DFT results

| Formula | Symmetry | Case | Theory | Remark | Result | observed |
|---|---|---|---|---|---|---|
| SnSi5Ge6 | #6 | Ge_i×, 24-atom cell, from the pure elements | PBEsol | doubtful: it includes the strain energy of another functional's geometry | formation energy 2.67 eV | - |
| Cd2PI (11-20) | #156 | 8.7 Å film | HSE06@PBE | - | computed band gap 2.11 eV | - |
| vacancy-ordered double perovskite cesium platinum iodide (111) | - | 19.5 Å film | PBE | doubtful: it includes the strain energy of another functional's geometry | surface energy 0.05 J/m2 | - |
| rock-salt strontium oxide (110) | - | 3.6 Å film | PBEsol | - | ionization energy 3.25 eV | - |
| RuIr | #123 | - | PBE | - | density of states within about 0.2 eV of the Fermi level 0.938 states/eV per atom; mean Fermi velocity 6.667 10⁵ m/s | - |
| Li16Nb2N8O | #148 | Cu_i×, 27-atom cell, from the pure elements | PBE | - | formation energy 3.84 eV | - |
| orthorhombic sodium fluoroborate (001) | - | 6.9 Å film | r2SCAN | - | mean distance to the nearest neighbour 1.545 Å; distance between the film's outermost nuclei 5.625 Å; shortest distance between two atoms 1.389 Å | - |
| Al2PAs | #166 | P_Al×, 52-atom cell, from the pure elements | LDA | doubtful: it includes the strain energy of another functional's geometry | formation energy 1.01 eV | - |
| InGaO3 | P63/mmc | Zn substituting for Ga, 1 in 6 | PBE | - | net spin moment of the cell 1 μB; largest spin moment on one atom 0.134 μB | - |
| NbSiC2 | P63mc | - | LDA | - | formation energy 0.13 eV/atom | - |
| silica | #15 | - | PBEsol | - | lattice constant a 8.919 Å; lattice constant b 4.973 Å; lattice constant c 8.890 Å; β of the conventional cell 112.0 ° | - |
| arsenic selenide | #14 | - | MACE-MPA-0+D3(BJ) (machine-learned potential) | - | volume 25.6 Å³/atom | volume = 25.62 Å³/atom (diffraction) |
| GaAlTeO6 | #113 | - | SevenNet-l3i5 (machine-learned potential) | - | elastic constant C44 111.7 GPa | - |
| V2CP MAX phase (11-20) | - | 4.6 Å film | PBEsol | - | density of states within about 0.2 eV of the Fermi level 0.820 states/eV per atom | - |
| NaLiAl2Se4 | C2221 | neutral Na vacancy, 32-atom cell, from the pure elements | SevenNet-l3i5 (machine-learned potential) | - | formation energy 1.90 eV | - |
| Fe3Co (100) | #51 | 5.9 Å film | PBEsol | - | work function 4.97 eV | - |